First-principles data

[PBEsol] orthorhombic SnPb (Pmma): volume = 38.1 Å³ per atom
[PET-MAD-S 1.6 (machine-learned potential)] Ta3NbO10 (Pmm2), +0.5% biaxial strain in the (001) plane: volume = 12.5 Å³ per atom
[PBEsol] monoclinic PtPdGeSi (Pm), under biaxial strain of -2% in the (001) plane: volume = 15.1 Å³ per atom
[SevenNet-l3i5 (machine-learned potential)] hexagonal Ni4FeNd (P-6m2), at a pressure of 12 GPa: volume = 13.3 Å³ per atom
[LDA] orthorhombic Cd3SiTe (Pmmm): volume = 23.6 Å³ per atom
[PET-OMAD-S (machine-learned potential)] B1 ZrN, under biaxial strain of +0.8% in the (001) plane: volume = 11.9 Å³ per atom [expt.: unstrained ZrN (Fm-3m): volume 11.99 Å³/atom (diffraction)]
[PBEsol] orthorhombic GaLi2 (Cmcm), under biaxial strain of +1.5% in the (010) plane: volume = 15.6 Å³ per atom [expt.: unstrained GaLi2 (Cmcm): volume 15.83 Å³/atom (diffraction)]
[MACE-MPA-0 (machine-learned potential)] monoclinic NbRuSr2O6 (C2/m), under biaxial strain of -0.8% in the (001) plane: volume = 13.0 Å³ per atom
[PBE] InAuS3 (C2/c), -1.2% biaxial strain in the (100) plane: volume = 22.7 Å³ per atom
[PBE] Ti2CSi (R-3m): volume = 13.1 Å³ per atom
[PBE+U] cubic V2Y2O7 (Fd-3m): volume = 11.7 Å³ per atom
[optB88-vdW] trigonal AlPbSiH (P3m1): volume = 19.1 Å³ per atom
[PBE] tetragonal Mn3S2Se (I-4m2), under biaxial strain of -2.4% in the (001) plane (remark: not the ground state): volume = 23.2 Å³ per atom
[r²SCAN+rVV10] cubic Laves phase V2Zr, under biaxial strain of -3.6% in the (001) plane: volume = 16.1 Å³ per atom [expt.: unstrained V2Zr (Fd-3m): volume 17.15 Å³/atom (diffraction)]
[PET-OMat-S+D3(BJ) (machine-learned potential)] monoclinic Bi6Se2Te7 (C2/m): volume = 32.7 Å³ per atom
[PBE] trigonal ordered Ta0.5Nb0.5N (P3m1): volume = 13.2 Å³ per atom
[PET-MAD-S 1.6+D3(BJ) (machine-learned potential)] Na4SrSe2F2 (P4/mmm): volume = 26.0 Å³ per atom
[revPBE] trigonal Cd3SiS (P3m1): volume = 22.6 Å³ per atom
[LDA] CsCl-type CsH (Pm-3m): volume = 24.4 Å³ per atom [expt.: CsH (Fm-3m): volume 32.40 Å³/atom (diffraction)]
[PBE] fluorite-type CoSi2 (Fm-3m), under biaxial strain of -0.75% in the (001) plane: volume = 12.8 Å³ per atom [expt.: unstrained CoSi2 (Fm-3m): volume 12.87 Å³/atom (diffraction)]
[PET-MAD-S 1.6 (machine-learned potential)] tetragonal Ta2Zr (I4/mmm), under uniaxial strain of -3% in the [001] direction: volume = 19.8 Å³ per atom
[PBEsol] monoclinic Ga4Ru3 (C2/m), under biaxial strain of +0.5% in the (100) plane: volume = 16.2 Å³ per atom
[SevenNet-l3i5 (machine-learned potential)] PrSmO3 (P3m1): volume = 15.6 Å³ per atom
[PBEsol] trigonal ordered Ga0.5Al0.5N (P3m1), under uniaxial strain of +3% in the [0001] direction: volume = 11.1 Å³ per atom